Calculated properties

Ti5CN4 in R-3m, +2% biaxial strain in the (0001) plane, other dimensions held
functional: DFT-PBEsol
near-Fermi-level density of states (DOS, window half-width ≈ 0.2 eV): 0.394 states/eV per atom
strain energy: 15.67 meV atom⁻¹
average of the two in-plane principal stresses (tension taken as positive): 12.95 GPa

SnReS2Te2 in #187
functional: rev-vdW-DF2
near-Fermi-level density of states (DOS, window half-width ≈ 0.2 eV): 0.571 states/eV per atom
largest local spin magnetic moment μ_spin: 0.000 μB

Ti2CS MAX phase, P = 2 GPa
functional: WC
near-Fermi-level density of states (DOS, window half-width ≈ 0.2 eV): 0.262 states/eV per atom

Ni4In3Al3 in P2/m
functional: DFT-PBEsol
near-Fermi-level density of states (DOS, window half-width ≈ 0.2 eV): 0.317 states/eV per atom

VOS in #31, in the TaOS lattice
functional: vdW-DF
near-Fermi-level density of states (DOS, window half-width ≈ 0.2 eV): 0.318 states/eV per atom
spin polarization ratio near the Fermi energy: 97.64 %
largest local spin magnetic moment μ_spin: 1.157 μB

TiSSe in #156
functional: PBE+D3(BJ)
near-Fermi-level density of states (DOS, window half-width ≈ 0.2 eV): 0.252 states/eV per atom
Fermi-surface average of vF: 3.669 10⁵ m/s
GH: 30.75 GPa
aggregate Young's modulus Y (VRH): 74.15 GPa
elastic stiffness constant C11: 125.2 GPa
elastic stiffness constant C12: 26.48 GPa

CuAuTe2 in R-3m, on the lattice of CuSbTe2
functional: r2SCAN+D3(BJ)-ATM+SOC
near-Fermi-level density of states (DOS, window half-width ≈ 0.2 eV): 0.547 states/eV per atom
Fermi-surface average of vF: 7.443 10⁵ m/s

VW2CN2 in P3m1, on the lattice of NbW2CN2
functional: WC
near-Fermi-level density of states (DOS, window half-width ≈ 0.2 eV): 0.383 states/eV per atom

NbMoSe2Te2, 2D sheet
functional: DFT-PBEsol
near-Fermi-level density of states (DOS, window half-width ≈ 0.2 eV): 0.473 states/eV per atom

Ni6Ge2P in #189
functional: DFT-PBEsol
near-Fermi-level density of states (DOS, window half-width ≈ 0.2 eV): 0.226 states/eV per atom

MgPbF6 in #123
functional: DFT-r2SCAN
near-Fermi-level density of states (DOS, window half-width ≈ 0.2 eV): 0.306 states/eV per atom

ordered Ta0.5Nb0.5MoP2 in #44, -1.6% (100) biaxial strain
functional: DFT-PBE
near-Fermi-level density of states (DOS, window half-width ≈ 0.2 eV): 0.475 states/eV per atom
strain energy: 9.999 meV atom⁻¹
average of the two in-plane principal stresses (tension taken as positive): -6.463 GPa

CsCl-type TaMo, +1.8% shear, axes [001] and [110]
functional: DFT-PBEsol
near-Fermi-level density of states (DOS, window half-width ≈ 0.2 eV): 0.588 states/eV per atom
Fermi-surface average of vF: 7.978 10⁵ m/s
strain energy: 0.664 meV atom⁻¹
τ_shear: 0.889 GPa

PdNiSi2 in #31
functional: DFT-PBEsol
near-Fermi-level density of states (DOS, window half-width ≈ 0.2 eV): 0.266 states/eV per atom

Pb2FeTaO6 in P4/mmm, +1.6% biaxial strain in the (001) plane
functional: DFT (LDA)
remark: not the ground state
near-Fermi-level density of states (DOS, window half-width ≈ 0.2 eV): 0.328 states/eV per atom
spin polarization ratio near the Fermi energy: -53.71 %
largest local spin magnetic moment μ_spin: 2.916 μB
lab value: unstrained Pb2FeTaO6 (alloy, R3m): ordered moment 3.08 μB (for Fe, 10 K, neutron powder diffraction)

FePdB2 in #38, +1.2% (001) biaxial strain
functional: DFT-PBE
near-Fermi-level density of states (DOS, window half-width ≈ 0.2 eV): 0.393 states/eV per atom
Fermi-surface average of vF: 3.550 10⁵ m/s
spin polarization ratio near the Fermi energy: -16.93 %
largest local spin magnetic moment μ_spin: 1.529 μB
strain energy: 2.025 meV atom⁻¹
average of the two in-plane principal stresses (tension taken as positive): 2.969 GPa